crystal; space group; system; method; remark; result; experiment
tetragonal SnWO5; I4mm; at 4 GPa; MACE-MPA-0 (machine-learned potential); -; volume per atom 19 Å³/atom; -
B2 TaMo; -; -; PBEsol; without LO-TO splitting; highest optical phonon frequency at Γ 229 cm⁻¹; -
beta-TeO3; -; at 10 GPa; PET-MAD-S 1.6 (machine-learned potential); -; volume per atom 11 Å³/atom; TeO3 (R-3c) at ambient pressure: volume = 11.27 Å³/atom (diffraction)
tetragonal Sr2PbTiO6; P4/mmm; -; LDA; -; volume per atom 13 Å³/atom; -